Calculated properties

Crystal  Symmetry  Case  Theory  Remark  Volume per atom [Å3/atom]  experiment
Ag₄SrCS  No. 187  -  DFT-PBEsol  -  20  -
Li₂ZnTiH₈  No. 2  uniaxial strain ε = +3% along [001]  PET-OMat-S (machine-learned potential)  doubtful: it relaxed to a cell whose proportions differ from the given one's by over 8%  10  -
Tm₂Co₃B₆  No. 65  -  DFT-PBE  -  10  -
GeSb₂Se₄  No. 166  -  DFT (LDA)  -  24  -
Cd₃Se₂Te  No. 36  uniaxial strain ε = -3.6% along [100]  DFT-PBEsol  -  30  -
IrAg  No. 65  -  DFT-PBEsol  -  15  -
W7Mo  P-4m2  +1.6% uniaxial strain along [001]  EAM (force field)  -  17  -
ZrCr₂MoN₄  No. 164  P3m1 site ordering, fraction of unlike pairs = 25%  DFT-PBEsol  doubtful: the run may have ended in a false, metastable or unconverged electronic or spin state  9  -
MgSn₂O₅  No. 63  at p = 5 GPa  DFT-PBEsol  -  13  -
Sr₂HfTiO₆  No. 87  -  MACE-MPA-0 (machine-learned potential)  -  13  -
Cu3Au-type ZnPt₃  -  -  DFT-PBE  -  15  volume = 14.75 Å³/atom (diffraction)
ScAlN₂  No. 156  uniaxial strain ε = -0.75% along [0001]  DFT-r2SCAN  -  12  -
aluminium niobate  No. 115  at p = 10 GPa  DFT-PBEsol  -  9  -
SrIn₂  No. 191  -  DFT-PBEsol  doubtful: it relaxed to a cell whose proportions differ from the given one's by over 8%  29  -
Hf₃Al₃C₅  No. 194  (0001) in-plane biaxial strain of +1%  DFT-PBEsol  -  12  -
HfV₅CN₅  No. 156  -  MACE-MPA-0 (machine-learned potential)  -  10  -
MgHgZnS₃  No. 156  -  DFT (LDA)  -  22  -
sodium chromite  No. 12  -  PET-OMat-S (machine-learned potential)  doubtful  11  -
InAlSb₂  No. 160  -  PET-OMat-S (machine-learned potential)  -  33  -
VMoS2Se2  P3m1  -  PBE+D3(BJ)  -  18  -
In₃NPAs  No. 44  -  DFT-r2SCAN  -  23  -
MgCu2ZrO4  P-6m2  -  PET-OMat-S (machine-learned potential)  -  12  -
ScInN₂  No. 123  -  DFT-PBEsol  -  12  -
Au₂BiScO₄  No. 164  -  DFT-r2SCAN  -  16  -